First-principles data

- Ag1 Zn1 (P4/mmm): DFT-r2SCAN atomic volume 15.5 Å^3/atom [lab value: Ag1 Zn1 (Pm-3m): volume = 15.72 Å³/atom (diffraction)]
- Pt1 Sn4 (Ccce), (001) plane strained biaxially by -1%: MACE-MPA-0 (machine-learned potential) strain energy 1.614 meV atom⁻¹, mean in-plane stress σ∥ (positive = tensile) -1.072 GPa
- B1 In2 Sb3 (P3̄m1), (112̄0) plane strained biaxially by +2%: PET-OMAD-S (machine-learned potential) atomic volume 23.7 Å^3/atom
- ordered Zr₀.₂₅Ti₀.₇₅Si (Pmc2₁), Pmc21 site ordering, fraction of unlike pairs = 40%: rSCAN N(E) within ~0.4 eV of EF 0.359 states/eV per atom
- KBr (Pm-3m): HSE06@PBE calculated lowest direct band-gap energy E_dir 5.544 eV [lab value: KBr (rock salt, Fm-3m): band gap = 7.4 eV (mostly low-temperature values)]
- InGaTe2 (P4/mmm): DFT-PBEsol bulk modulus B0 52 GPa
- Ir1 Ru1 (P4/mmm), (001) plane strained biaxially by +1.5%: DFT-PBEsol (remark: without LO-TO splitting) highest optical phonon frequency at Γ 172 cm^-1
- Cu1 S2 Sb1 (Pnma), +3.6% shear, axes [100] and [001]: DFT-PBEsol electron effective mass 0.62 m₀
- ordered Mg₀.₅Hg₀.₅Te (P3m1): WC elastic stiffness constant C13 27.08 GPa, elastic stiffness constant C33 59.11 GPa, elastic stiffness constant C44 8.99 GPa, ν (Hill average) 0.367, vL (polycrystal) 3.043 km s⁻¹, aggregate shear-wave velocity VS 1.394 km s⁻¹
- As1 Ga2 In2 P3 (R3m): DFT-HSE06 calculated lowest direct band-gap energy E_dir 1.034 eV
- ordered PtGe₀.₂₅Si₀.₇₅ (Pm), +1% strain applied along the [010] axis: DFT-PBE atomic volume 15.8 Å^3/atom
- C1 Hf3 N3 V1 (Amm2), collinear AFM, moments changing sign from one (100) plane to the next: DFT-PBE density ρ 11.84 g/cm^3, mean distance to the closest neighbouring atom 2.203 Å
- Ir3 O8 Ti1 (Cmmm), -2% strain applied along the [001] axis: DFT-PBE strain energy 4.650 meV atom⁻¹, uniaxial stress (tension positive) -6.738 GPa
- O4 Pd1 Se1 (C2/c): DFT-PBEsol (remark: doubtful) ΔEf -0.55 eV/atom
- Ba1 Ni1 S1 Te1 (Pmm2): DFT-PBE N(E) within ~0.2 eV of EF 0.590 states/eV per atom
- Al1 As4 B3 (P4̄3m): DFT-r2SCAN atomic volume 16.0 Å^3/atom